1. ZrPtSi (space group F-43m, #216): GW (G₀W₀@PBE) calculated minimum direct band gap 2.508 eV
2. Al2O3 (space group R3m, #160), ε_biax = +0.75% in the (0001) plane: GW (G₀W₀@PBE) calculated minimum direct band gap 6.521 eV [lab value: unstrained Al2O3 (α, R-3c): band gap 8.8 eV (300 K)]
3. AlN (space group P63/mmc): GW (G₀W₀@PBE) calculated minimum direct band gap 3.858 eV [lab value: AlN (F-43m): smallest direct gap 5.93 eV (film, spectroscopic ellipsometry)]
4. InAl2Sb3 (space group P3m1): HSE06@PBE calculated minimum direct band gap 1.058 eV
5. ordered W0.5Mo0.5Se2, sheet, uniaxial Δa/a0 = +1.6%, with a the shortest lattice vector: HSE06@PBE calculated minimum direct band gap 2.031 eV
6. cubic CsPbBr3, under uniaxial strain of +3% in the [110] direction: GW (G₀W₀@PBE) calculated minimum direct band gap 2.306 eV
7. t-HfO2: HSE03 calculated minimum direct band gap 6.086 eV [lab value: HfO2 (monoclinic, P21/c): smallest direct gap 5.61 eV (powder, 300 K, diffuse reflectance)]
8. Li2NbBiO6 (space group R-3, #148), under uniaxial strain of -0.75% in the [0001] direction: PBE0@PBE calculated minimum direct band gap 4.011 eV
9. MgHgSe2 (space group R3m), -1.6% biaxial strain in the (0001) plane: vdW-DF-C09 calculated minimum direct band gap 0.407 eV
10. Ag3CuI4 (space group P-43m, #215), ε_biax = +2.4% in the (110) plane: HSE03 calculated minimum direct band gap 2.151 eV
11. GeZrO3 (space group Amm2, #38): LDA calculated minimum direct band gap 2.971 eV
12. NaHgAsS3 (space group Cc, #9): PBE calculated minimum direct band gap 1.821 eV